When tetragonal K2HgTiTe4 (I-42m, #121) is calculated with MACE-MPA-0+D3(BJ) (machine-learned potential), the volume is 32.6 A^3/atom.

When zinc-blende Sn0.5Ge0.5 is calculated with DFT (r2SCAN), the volume is 28.8 A^3/atom.

When PdNiSi2 (Pmc21) (+1% uniaxial strain along [001]) is calculated with MACE-MPA-0 (machine-learned potential), the volume is 13.4 A^3/atom.

When NaCl-type lanthanum monoselenide is calculated with DFT (PBEsol), the volume is 27.3 A^3/atom. Experimentally, it has a volume of 27.65 Å³/atom (diffraction).

When tetragonal Ba3ZrHf2O9 (P4/mmm, #123) is calculated with SevenNet-l3i5 (machine-learned potential), the volume is 15.0 A^3/atom.

When FeNbO4 (Cmmm) is calculated with DFT (PBEsol) (remark: not the ground state), the volume is 11.0 A^3/atom. Experimentally, FeNbO4 (P2/c) has a volume of 10.82 Å³/atom (diffraction).

We ran SevenNet-0 (machine-learned potential) on cubic WS3 (tungsten trisulfide) (Pm-3m, #221) (+1.5% biaxial strain parallel to (001)) and found that its volume is 25.8 A^3/atom.

We ran rigid-ion Morse (force field) on tetragonal Ba2TiSnO6 (P4/mmm, #123) (+3% biaxial strain parallel to (001)) and found that its volume is 13.9 A^3/atom.

When orthorhombic InBi (indium bismuthide) (Pmmn, #59) (-1% biaxial strain parallel to (001)) is calculated with DFT (PBEsol), the volume is 28.7 A^3/atom. Experimentally, unstrained InBi (P4/nmm) has a volume of 29.88 Å³/atom (diffraction).

We ran DFT (r2SCAN) on cubic silver oxide (+1.6% biaxial strain parallel to (110)) and found that its volume is 17.9 A^3/atom. Experimentally, unstrained Ag2O (Pn-3m) has a volume of 17.50 Å³/atom (diffraction).

We ran DFT-LDA on α-molybdenum monoboride (-1.6% biaxial strain parallel to (001)) and found that its volume is 9.8 A^3/atom. Experimentally, unstrained MoB (I41/amd) has a volume of 10.23 Å³/atom (diffraction).

We ran DFT-LDA on TiRuO4 (P-421m) (-1% biaxial strain in the (100) plane) and found that its volume is 10.1 A^3/atom.

When tetragonal Ge2HfSnO6 (I4mm, #107) (under 6 GPa) is calculated with DFT (r2SCAN), the volume is 12.9 A^3/atom.

When monoclinic Ag5NiSn2 (Pm, #6) is calculated with PET-OMat-S (machine-learned potential), the volume is 18.4 A^3/atom.

We ran DFT (PBE) on hexagonal Fe6GaBi (P-6m2, #187) (NSP calculation) and found that its volume is 12.6 A^3/atom.

When monoclinic K2AuF4 (C2/m, #12) is calculated with optB88-vdW, the volume is 17.2 A^3/atom.

We ran DFT (PBE) on TaW2Mo3N6 (P3m1) (+1.5% biaxial strain in the (11-20) plane) and found that its volume is 12.2 A^3/atom.

We ran PET-MAD-S 1.6+D3(BJ) (machine-learned potential) on 10H-silicon carbide (P3m1, #156) and found that its volume is 10.2 A^3/atom. Measurements on it find a volume of 10.34 Å³/atom (diffraction).

When Ta2V3Si (P63/mmc) (+4.5% biaxial strain in the (0001) plane) is calculated with SevenNet-0 (machine-learned potential), the volume is 15.4 A^3/atom.

We ran AM05 on cubic VFeBi (F-43m, #216) and found that its volume is 16.7 A^3/atom.

When tetragonal PbSnSTe (P4/mmm, #123) is calculated with PW91, the volume is 30.6 A^3/atom.

We ran DFT (r2SCAN) on NaBiZr2O6 (R3) (+2% biaxial strain in the (10-10) plane) and found that its volume is 14.0 A^3/atom.

When YHg (Pm-3m) is calculated with DFT (r2SCAN), the volume is 25.5 A^3/atom. Measurements on it find a volume of 24.92 Å³/atom (diffraction).

We ran MACE-MPA-0+D3(BJ) (machine-learned potential) on orthorhombic NaOH (sodium hydroxide) (Pbcm, #57) (-0.75% biaxial strain parallel to (010)) (remark: doubtful: it relaxed to a cell whose proportions differ from the given one's by over 8%) and found that its volume is 9.8 A^3/atom. Experimentally, unstrained NaOH (P21/m) has a volume of 10.98 Å³/atom (diffraction).

We ran PET-OMAD-S+D3(BJ) (machine-learned potential) on willemite-II Si3N4 (I-43d) (-3% biaxial strain in the (110) plane) and found that its volume is 9.1 A^3/atom. Experiment gives unstrained Si3N4 (P63/m) a volume of 10.40 Å³/atom (295 K, diffraction).

When trigonal Mg2Pt2TlHgSi2 (P3m1, #156) (+1.6% biaxial strain parallel to (0001)) is calculated with SevenNet-l3i5 (machine-learned potential), the volume is 20.5 A^3/atom.

When bcc strontium is calculated with DFT (r2SCAN), the volume is 55.5 A^3/atom. In experiments on Sr (Fm-3m), the volume is 56.32 Å³/atom (diffraction).

When tetragonal GeGaSbS4 (I-4m2, #119) is calculated with PET-MAD-S 1.6 (machine-learned potential), the volume is 21.3 A^3/atom.

When In2Ga3N5 (R3m) is calculated with DFT (PBEsol), the volume is 13.0 A^3/atom.

When cubic Ni4TiSiO8 (F-43m, #216) is calculated with DFT (PBEsol), the volume is 9.7 A^3/atom.

We ran optB88-vdW on tetragonal SrCd2Ge2 (I4/mmm, #139) and found that its volume is 25.3 A^3/atom. In the lab, it shows a volume of 24.18 Å³/atom (diffraction).

When hexagonal NiCu (P-6m2, #187) is calculated with DFT-LDA, the volume is 10.4 A^3/atom.